DFT results

LaI3 [P63/m] by PBE => calculated smallest direct gap 2.075 eV
2H-SiC [P63mc], +0.75% shear strain between [1-100] and [0001] by HSE06@PBE => calculated smallest direct gap 5.071 eV; vs experiment: unstrained SiC (cubic, F-43m): smallest direct gap 6.0 eV (300 K)
Ga₂AlN₃ [Imm2, orthorhombic], at 8 GPa by HSE06@PBE => calculated smallest direct gap 4.084 eV; vs experiment: Ga2AlN3 (alloy, P63mc): band gap 4.09 eV (film, photoluminescence peak)
CdS [Fm3̄m, cubic], constrained to the CdSe lattice by HSE06 => calculated smallest direct gap 2.108 eV; vs experiment: unstrained CdS (P63mc): band gap 2.42 eV (bulk)